Crystal; Symmetry; System; Theory; Computed E_g [eV]; experimental value
β-HgS; -; -; PBE0; 1.1; HgS (F-43m): optical gap 0.54 eV (film, absorption edge from transmission and reflection)
rock-salt LiCl; Fm-3m; -; PBE0@PBE; 8.7; band gap 9.4 eV (NaCl structure)
wurtzite AlN; P6_3mc; ε_biax = +2.4% in the (0001) plane, all other strains zero; DFT (LDA); 3.6; unstrained AlN (2H, P63mc): band gap 6.2 eV (direct)
AuCu3-type In3Y; Pm-3m; -; PBE+SOC; 0.0; band gap 0 eV (L1_2, a metal, no gap)
diamond cubic Si; Fd-3m; under 4 GPa; DFT (PBEsol); 0.4; Si (Fd-3m) at ambient pressure: band gap 1.1 eV (bulk)
ordered Sc0.5In0.5N; R3m; under 5 GPa; r²SCAN+rVV10; 1.7; -
Sr4SeO3; Pm-3m; -; HSE06@PBE; 4.1; -
zinc-blende ZnO; -; [111] axis strained uniaxially by -3%; GW (G0W0 from PBE); 1.8; unstrained ZnO (zinc blende, F-43m): band gap 3.27 eV